DFT results

Zn2BiI [P4/mmm, tetragonal] / PET-OMat-S (machine-learned potential) / elastic constant C11 44.15 GPa / elastic constant C12 60.24 GPa / elastic constant C13 22.64 GPa / elastic constant C33 80.97 GPa / elastic constant C44 16.56 GPa
Hf2Pd2GaBi [P-4m2] / GGA-PBEsol / computed smallest direct gap 0.258 eV
Cr4AlGa [P4/nmm] / LDA+SOC / density of states within about 0.4 eV of the Fermi level 0.793 states/eV per atom
Mn2AlB2 MAB phase [Cmmm], -1.2% biaxial strain in the (001) plane / r2SCAN meta-GGA / volume 9 Å³/atom [observed: unstrained Mn2AlB2 (Cmmm): volume 9.35 Å³/atom (diffraction)]
Pd2AlGe [P21/c, monoclinic] / r2SCAN meta-GGA / mean distance from the Ge site to its 8 nearest neighbours 2.632 Å
MnFeRhGe [F-43m], -2.4% biaxial strain in the (111) plane / HSE06 hybrid DFT (remark: doubtful: the cells may be in different spin or electronic states, so their differences needn't come from the stated change) / density of states within about 0.2 eV of the Fermi level 0.239 states/eV per atom / spin polarisation near the Fermi level 40.90 % / largest spin moment on one atom 3.756 μB
HgCr2O4 [I41/amd] / HLE17 / magnetic moment 0.0 μB/atom
MgVO3 [Cmcm, orthorhombic], (100)-plane biaxial strain: +2.4% / PBEsol+SOC / largest spin moment on one atom 0.998 μB / largest orbital moment on one atom, in size 0.012 μB
BaPb2Nb2O8 [R3m, rhombohedral] / HSE06 hybrid DFT / formation energy -2.4 eV/atom
Co2Ru4Ni6Cu3 [C2/m, monoclinic], uniaxially strained by -2.25% along [010] / N12 / density of states within about 0.4 eV of the Fermi level 1.241 states/eV per atom / spin polarisation near the Fermi level -6.31 % / largest spin moment on one atom 0.584 μB
Ba2HfMoO6 [Fm-3m, cubic] / DFT-LDA / computed band gap 0.0 eV
KAu2P [I-42d, tetragonal] / MACE-MPA-0 (machine-learned potential) (remark: doubtful) / volume 32 Å³/atom
Ba2LaIrO6 [C2/m], -0.5% biaxial strain in the (001) plane / GGA-PBEsol / magnetic moment 0.2 μB/atom
Pb3ZnSe4 [R-3m, rhombohedral] / HSE06 hybrid DFT / computed smallest direct gap 0.662 eV
C27H20OS2 [P-1] / r²SCAN+D3(BJ) / computed band gap 1.9 eV
Ti4Ru [I4/m, tetragonal] / SevenNet-0 (machine-learned potential) / volume 16 Å³/atom